Calculated properties

orthorhombic KRb3Ni2O4 (space group #38), (001) plane strained biaxially by -1.2% by PBE => largest spin moment on one atom 1.181 μB, energy relative to the unstrained cell 0.889 meV/atom, mean in-plane stress, positive in tension -0.520 GPa
MnSe (space group I-4m2), -2% biaxial strain in the (110) plane by PBE => magnetic moment 0.00 μB per atom
tetragonal ScMn4Al8 (space group #139) by r2SCAN => density of states within about 0.4 eV of the Fermi level 0.545 states/eV per atom
AgCrO2 (space group C2/m), on the lattice of NaCrO2 by PBEsol => magnetic moment 0.00 μB per atom
orthorhombic HfTiGe2 (space group #51), (001) plane strained biaxially by -1.5% by PBE => longest distance from Hf to its first shell of neighbours 2.662 Å, strain normal to the (001) plane 1.513 %
rock-salt ZrN (space group Fm-3m) by PBE => volume 12.1 Å³ per atom; vs expt.: volume = 11.99 Å³/atom (diffraction)
Fe2WMoO8 (space group P2), +1.6% biaxial strain in the (010) plane, other dimensions held by PBE => magnetic moment 0.67 μB per atom
cubic BaSnO3 (space group #221), uniaxial strain ε = -0.75% along [110] by rigid-ion Morse (force field) (remark: without LO-TO splitting) => highest zone-center phonon 679 cm⁻¹; vs expt.: BaSnO3 (cubic perovskite, Pm-3m): highest zone-centre phonon = 723 cm⁻¹ (single crystal, LO3 mode, flux-grown, far-IR spectroscopy)
hexagonal In2SeS (space group #187), (0001) plane strained biaxially by +1.5% by GW (G0W0 from PBE) => calculated band gap 0.76 eV
tetragonal BaSrTi2O6 (space group #107) by PBE => volume 12.9 Å³ per atom
monoclinic Sn3GeO8 (space group #12), uniaxial strain ε = -1.6% along [010] by GLLB-SC => calculated smallest direct gap 3.064 eV
orthorhombic Sr2MnNiO5 (space group #46) by PBE+U => magnetic moment 0.56 μB per atom